Calculated properties

We ran r2SCAN's bands fitted to HSE06's (with spin-orbit coupling) on PdPtSBr2 (space group Cm) (temperature: 300, bands: hse06, carriers: electrons, doping: 19) and found that its band gap of the bands used, in HSE06 with spin-orbit coupling is 1.56 eV.
When Ca3Sc2Ti3O12 (space group Ia-3d) is calculated with DFT (r2SCAN), the energy above competing phases is 2 meV/atom.
We ran r2SCAN+rVV10 on AgBiCdSe3 (space group C2/m) and found that its net magnetic moment is 0.00 μB per atom.
We ran hybrid DFT (HSE06) on perite PbBiO2Cl and found that its formation energy is -1.24 eV per atom.
When SrZrPt (space group F-43m) is calculated with r2SCAN, for the best-conducting or the mean polarisation, the energy of the lowest plasmon for the best-conducting or the mean polarisation is 3.21 eV.
We ran DFT (r2SCAN) on Rb2Ca2Si3O9 (space group Pc) and found that its volume is 16.2 Å³ per atom.
We ran r2SCAN+rVV10 on LiCa2AlC2 (space group Ibam) and found that its density is 2.80 g/cm³ and its cohesive energy is 4.23 eV/atom.
When K3Nb3O6(BO3)2 (space group P31m) is calculated with DFT (r2SCAN), the static dielectric constant is 23.3.
When RbHClF (space group Cm) is calculated with DFT (r2SCAN), the computed least direct gap is 5.90 eV.
When SrGa2Sn4 (space group Amm2) (element: Sr) is calculated with PET-MAD, harmonic (on a structure that the potential relaxed and DFT didn't), the lowest optical phonon at Γ (negative if imaginary) by a learned potential is 37 cm⁻¹, the highest phonon at Γ without the LO shift by a learned potential is 207 cm⁻¹, the lowest phonon among the waves that double the cell (negative if imaginary) by a learned potential is 30 cm⁻¹, the most imaginary phonon (negative, or 0 if there is none) by a learned potential is 0 cm⁻¹, the top of the phonon spectrum by a learned potential is 210 cm⁻¹ and the mean phonon frequency by a learned potential is 119 cm⁻¹.
We ran a constant relaxation time in r2SCAN with spin-orbit coupling on NiHfS2 (space group P3m1) (temperature: 600) and found that its Seebeck coefficient without doping at 600 K is 41 μV/K.
We ran DFT (r2SCAN) on orthorhombic PbO and found that its lowest optical vibration at Γ is 50 cm⁻¹ and its highest vibration at Γ, without the longitudinal shift is 458 cm⁻¹.
We ran PET-OMAD, anharmonic (SCPH) (on a structure that the potential relaxed and DFT didn't) on NaCd4P3 (space group P4/mmm) (temperature: 300) and found that its lowest static frequency in the superlattice at 300 K by SCPH in a learned potential is -7 cm⁻¹, its static frequency of the softest mode that doubles the cell at 300 K by SCPH in a learned potential is -7 cm⁻¹, its anharmonicity σ at 300 K by SCPH in a learned potential is 0.37 and its vibrational free energy at 300 K by SCPH in a learned potential is -55.2 meV per atom.
When CuScSeS (space group P3m1) is calculated with DFT (r2SCAN), the electronic permittivity is 9.87, the lowest optical vibration at Γ is 89 cm⁻¹ and the highest vibration at Γ, with the longitudinal shift is 329 cm⁻¹.
When NbWO2Cl6 (space group Imm2) is calculated with r2SCAN+rVV10, the volume is 23.2 Å³ per atom.
When Ra2BaCaBi2 (space group Immm) is calculated with r2SCAN+rVV10, the volume is 44.1 Å³ per atom.
We ran PBEsol with the coupling to phonons on RaIn2Ga2 (space group I4/mmm) and found that its Sommerfeld coefficient γ is 3.21 mJ/(mol K²).
Experimentally, ScF3 (Pm-3m) has a highest zone-centre phonon of 520 cm⁻¹ (powder, infrared absorption band). When ReO3-type ScF3 is calculated with DFT (r2SCAN) (remark: without LO-TO splitting), the highest zone-center phonon frequency is 458 cm⁻¹.
We ran DFT (r2SCAN) on ordered In0.5Ga1.5Se3 (space group P1) (remark: without LO-TO splitting) and found that its highest zone-center phonon frequency is 283 cm⁻¹.
We ran DFT (r2SCAN) on wurtzite BeO and found that its largest coupling of a longitudinal thickness vibration is 0.2 %, its largest longitudinal piezoelectric strain coefficient is 0.6 pC/N, its largest longitudinal piezoelectric stress coefficient is 0.26 C/m², its largest transverse coefficient e31,f of a clamped film is 0.21 C/m², its largest longitudinal piezoelectric voltage coefficient is 9.8 mV m/N and its largest harvesting figure e31,f²/ε is 0.7 GPa.
We ran DFT (r2SCAN) on Re2RuB (space group Cmc2_1) and found that its density is 16.63 g/cm³, its cohesive energy is 7.09 eV/atom and its states at Fermi level is 0.65 per eV per atom.
Experimentally, AgAlS2 (chalcopyrite, I-42d) has a density of 3.94 g/cm³. When AgAlS2 (space group P3m1) is calculated with DFT (r2SCAN), the density is 4.50 g/cm³, the energy above competing phases is 74 meV/atom and the cohesive energy is 3.93 eV/atom.
When HgPSeS2 (space group P-1) is calculated with hybrid DFT (HSE06), the computed least direct gap is 2.33 eV.
When LiMnAs (space group R-3m) (transition: Néel) is calculated with r2SCAN fit to orders, the Curie-Weiss temperature by the fit to orders is -2041 K and the magnon bandwidth by the fit to orders is 48 meV.
Experimentally, CsB3H8 (Ama2) has a volume of 11.91 Å³/atom (diffraction). When CsB3H8 (space group Cmc2_1) is calculated with DFT (r2SCAN), the volume is 11.8 Å³ per atom.
When K2Hf3Se6 (space group C2/m) is calculated with r2SCAN+rVV10, the formation energy is -1.56 eV per atom.
When RbLiWO4 (space group P6_3) is calculated with DFT (r2SCAN), the density is 4.45 g/cm³, the energy above competing phases is 7 meV/atom and the cohesive energy is 5.49 eV/atom.
We ran r2SCAN+rVV10 on α-RbN3 (space group I4/mcm) and found that its net magnetic moment is 0.00 μB per atom.
When half-Heusler ZrRhBi is calculated with r2SCAN+rVV10, the density-of-states mass of the electrons is 3.65 mₑ, the electron mass in the lightest direction is 1.29 mₑ, the electron mass in the heaviest direction is 1.29 mₑ, the electrons' distance to the next band at their edge is 0.38 eV, the density-of-states mass of the holes is 1.61 mₑ and the hole mass in the lightest direction is 0.53 mₑ.
We ran r2SCAN+rVV10 on InSbTe3 (space group P3m1) and found that its volume is 32.3 Å³ per atom.
We ran r2SCAN+rVV10 on BaCa2Bi2 (space group Pnma) and found that its volume is 37.9 Å³ per atom.
When TlSnS (space group P-3m1) is calculated with r2SCAN+rVV10, the density is 5.88 g/cm³, the energy above competing phases is 114 meV/atom and the cohesive energy is 3.24 eV/atom.